DFT results

Within r2SCAN meta-GGA, triclinic Ge4TeO11 in #2 is found to have a shear modulus of 129 GPa and a Young's modulus of 318 GPa.
As measured, GaN (P63mc) has a thermal conductivity of 200 W/(m K) (along c). Within HSE06 hybrid DFT, GaN (temperature: 300, grain: 20) is found to have a component of the lattice thermal conductivity tensor along c at 300 K (DFT-HSE06, BTE) of 231.85 W/(m K).
Within r2SCAN meta-GGA, orthorhombic BaMgAs2 in #44 is found to have a volume per atom of 27.4 Å3/atom.
tetragonal TiSn5O12(110) in #113 was studied in r2SCAN meta-GGA, where its surface energy γ equals 1.16 J/m2.
Within G0W0@r2SCAN, with spin-orbit coupling where it matters, at 300 K, trigonal ZrSnSi2Se6 in #163 (start: r²SCAN, carriers: holes) is found to have a p-type DOS effective mass md* at the G₀W₀ level of 5.26 m0.
Within r2SCAN, from the Fermi surface, tetragonal KAu4Ga6 in #139 is found to have a ⟨ωp⟩ of 5.34 eV.
Within AMSET without the carriers' screening of phonons (r2SCAN's bands fitted to HSE06's, with spin-orbit coupling), trigonal ordered K0.5Na0.5SnSb in #156 (temperature: 300, bands: hse06, carriers: electrons, doping: 19) is found to have an n-type carrier mobility at 300 K computed with AMSET of 244 cm² V⁻¹ s⁻¹, an electron drift mobility along the second-best axis at T = 300 K from AMSET of 300 cm² V⁻¹ s⁻¹, a Fröhlich scattering fraction for electrons in the impurity-free crystal at 300 K of 93 %, a 1/τ_POP (electrons, pure crystal, 300 K) of 27.0 per ps, a μn from AMSET at 300 K and 10¹⁹ electrons/cm³ of 172 cm² V⁻¹ s⁻¹ and an electrical conductivity at an electron concentration of 10¹⁹ cm⁻³ and 300 K (AMSET) of 275 S/cm.
Within r2SCAN meta-GGA, the (110) surface of Mo2NH2 in Fdd2 (remark: perhaps lowered by a distortion) is found to have a surface energy γ of 0.29 J/m2.
orthorhombic K2Na2Ca2Hg2BiSbAs2 in #31 was studied in HSE06 with spin-orbit coupling, where its Eg (HSE06+SOC) equals 0.13 eV, its HSE06 spin splitting at the valence band maximum equals 184 meV, its HSE06 linear spin-splitting constant α_VBM equals 4.39 eV Å, its Rashba-like share of the spin pattern at the top of the valence band (HSE06 hybrid functional) equals 56 %, its HSE06 share of the spin texture along one axis near the VBM equals 100 % and its HSE06 overall share of valence-band-edge spins along a single axis equals 85 %.
monoclinic Na6Cu3Ti2GeO12 in #12 was studied in r2SCAN+U, with HSE06's ε∞, where its top of the phonon spectrum at Γ with the LO–TO correction applied equals 678 1/cm and its birefringence Δn at zero frequency equals 2.81.
Within r2SCAN meta-GGA, orthorhombic Zn4Hf3O10 in #31 is found to have a D_calc of 7.69 g/cc, a decomposition energy ΔEd (compound minus competing phases) of 43 meV atom⁻¹ and a cohesion energy of 5.88 eV/atom.
Within DFT (PBEsol), zinc-blende RuC is found to have a D_calc of 8.20 g/cc and a decomposition energy ΔEd (compound minus competing phases) of 449 meV atom⁻¹.
Within r2SCAN, with HSE06's ε∞, LiRuO3 in R3c is found to have a static εr of 72.3.
Within r2SCAN+rVV10, monoclinic AcSb2 in #12 is found to have a net magnetization of 0.00 μB/atom.
Within r2SCAN+rVV10, Na2MgBi2 in P4/nmm is found to have a D_calc of 5.58 g/cc, a decomposition energy ΔEd (compound minus competing phases) of 42 meV atom⁻¹, a cohesion energy of 2.26 eV/atom and a D(EF) of 0.19 per eV per atom.
Within r2SCAN meta-GGA, tetragonal V5MoGe2 in #115 is found to have a heat of formation of -0.38 eV/atom.
tetragonal NaMgN in #129 was studied in r2SCAN meta-GGA, where its net magnetization equals 0.00 μB/atom.
In the lab, SnSe (alpha-SnSe, GeS type, orthorhombic Pnma) shows a bulk modulus of 31.1 GPa (synchrotron powder XRD in DAC). Within r2SCAN meta-GGA, π-SnSe is found to have a B0 of 21 GPa.
Within r2SCAN meta-GGA, V5C2 in C2/c is found to have an electron-phonon resistivity at 300 K of 74.4 micro-ohm cm.
orthorhombic LiCrO2 in #62 (temperature: 300, grain: 20) was studied in Boltzmann equation in r2SCAN+rVV10, where its ⟨Γ/ω⟩ (phonon BTE, r2SCAN, 300 K) equals 1.04 % and its wave-like tunneling fraction of the lattice thermal conductivity at 300 K from the Boltzmann transport equation with r2SCAN equals 2.63 %.
Within r2SCAN meta-GGA, cubic HfNi3(111) in #221 (NSP calculation) is found to have a workfunction of 4.68 eV.
rhombohedral Sc4N3 in #166 was studied in r2SCAN meta-GGA, where its heat of formation equals -1.87 eV/atom.
Within HSE06 hybrid DFT, rhombohedral ZnIn2SnO6 in #146 is found to have a calculated direct gap Eg^dir of 3.02 eV and a D_calc of 7.05 g/cc.
rhombohedral Sc3Zr2N5 in #166 (spin-orbit: if heavy) was studied in r2SCAN meta-GGA, where its phonon-limited resistivity at 300 K along the most conductive direction (r2SCAN, with any spin-orbit correction) equals 14.34 micro-ohm cm, its resistivity anisotropy ρ_max/ρ_min (r2SCAN, with any spin-orbit correction) equals 2.03, its phonon contribution to the electrical resistivity at 77 K (Ziman formula) equals 0.89 micro-ohm cm, its d ln ρe-ph/dT at T = 300 K (r2SCAN, SOC-corrected where applicable) equals 0.479 % per K, its τ_Drude (300 K, r2SCAN, SOC-corrected where applicable) equals 10.0 fs and its unscreened free-carrier plasma energy (r2SCAN meta-GGA, any SOC correction included) equals 5.32 eV.
orthorhombic Ti2O3 in #60 was studied in r2SCAN+U, where its energy of the lowest non-ferromagnetic order relative to the ferromagnetic state equals -12 meV per magnetic atom.
orthorhombic RbSbF4 in #40 was studied in r2SCAN meta-GGA, where its shear modulus equals 9 GPa and its Young's modulus equals 23 GPa.
Within r2SCAN meta-GGA, trigonal Mg3Cd5SbN in #156 is found to have a net magnetization of 0.00 μB/atom.
Cs2Cu2SiTe4 in Ibam was studied in HSE06 hybrid DFT, where its calculated band-gap energy equals 1.87 eV.
Fe2Co in P-3m1 was studied in r2SCAN meta-GGA, where its D_calc equals 8.27 g/cc, its decomposition energy ΔEd (compound minus competing phases) equals 6 meV atom⁻¹, its cohesion energy equals 4.84 eV/atom and its D(EF) equals 0.39 per eV per atom.
tetragonal ordered Hg0.75Zn0.25S in #121 was studied in r2SCAN meta-GGA, where its net magnetization equals 0.00 μB/atom.
Within r2SCAN meta-GGA, Ti2MnCo3Sb3 in Imm2 is found to have a D_calc of 7.63 g/cc, a decomposition energy ΔEd (compound minus competing phases) of 46 meV atom⁻¹, a cohesion energy of 4.28 eV/atom and a D(EF) of 0.38 per eV per atom.
rhombohedral Ca2Mg6SnP6 in #148 was studied in TASK, where its calculated smallest vertical gap minus fundamental gap at the TASK level equals 0.21 eV.